1. brannerite CdV$_{2}$O$_{6}$: DFT-PBEsol atomic volume 11.8 Å^3/atom [experimental value: volume = 12.01 Å³/atom (diffraction)]
2. Rb$_{3}$TaNb$_{2}$O$_{9}$ (Cm, No. 8): DFT (LDA) atomic volume 12.8 Å^3/atom
3. simple cubic Bi (Pm-3m, No. 221): vdW-DF-cx atomic volume 34.2 Å^3/atom [experimental value: Bi (R-3m): volume = 35.39 Å³/atom (diffraction)]
4. Sc3PbC (Pm-3m), -1.5% biaxial strain in the (001) plane: PET-MAD-S 1.6 (machine-learned potential) atomic volume 18.4 Å^3/atom
5. BiO2 (I41/amd): MACE-MPA-0 (machine-learned potential) atomic volume 18.0 Å^3/atom [experimental value: BiO2 (P21/m): volume = 23.80 Å³/atom (298 K, diffraction)]
6. LaAlSi (I4$_{1}$md, No. 109), under biaxial strain of +2% in the (001) plane: DFT-r2SCAN atomic volume 23.6 Å^3/atom
7. In2NAs (R3m), +2% uniaxial strain along [0001]: MACE-MPA-0 (machine-learned potential) atomic volume 22.5 Å^3/atom
8. NbCl$_{4}$ (C2/m, No. 12): optB88-vdW atomic volume 24.6 Å^3/atom [experimental value: volume = 24.57 Å³/atom (diffraction)]